Simulation summary

- ordered Sc0.5Al0.5N (P-4m2, no. 115): PBEsol V/N 12.3 A^3/atom
- TaNbC2 (P4/mmm): optB88-vdW electronic DOS in a window of about ±0.2 eV centered on the Fermi energy 0.344 states/eV per atom, Fermi velocity averaged over the Fermi surface 8.392 10⁵ m/s
- ZnTe (F-43m), at 2 GPa: PBE+U directionally averaged hole effective mass (harmonic mean) 0.215 m_0 [expt.: ZnTe (F-43m) at ambient pressure: hole mass = 0.6 m_e (300 K)]
- BAs (P-6m2): LDA calculated smallest valence-to-conduction band gap at the same k-point 0.666 eV [expt.: BAs (zinc blende, F-43m): smallest direct gap = 4.12 eV (300 K, spectroscopic ellipsometry)]
- Ir3Zr (Pm-3m, no. 221), with the lattice vectors of TiIr3: r²SCAN electronic DOS in a window of about ±0.2 eV centered on the Fermi energy 0.564 states/eV per atom, Fermi velocity averaged over the Fermi surface 6.055 10⁵ m/s
- Nb2TaTi (P4mm, no. 99), with the lattice vectors of TiTaW2: PBE electronic DOS in a window of about ±0.2 eV centered on the Fermi energy 1.554 states/eV per atom, Fermi velocity averaged over the Fermi surface 4.031 10⁵ m/s
- AlGa2PSb2 (I-4m2, no. 119): PBEsol unit cell dimension a 4.173 Å, unit-cell parameter c 17.78 Å, theoretical density 4.730 g/cm³, nearest-neighbor distance averaged over all atoms 2.530 Å
- zinc-blende ZnS (F-43m): PBEsol direction-averaged lattice contribution to the thermal conductivity at 300 K 40.55 W/m-K, average κ_L at 300 K (isotopically pure) 47.35 W/m-K [expt.: thermal conductivity = 27 W/(m K) (cubic, single crystal, undoped)]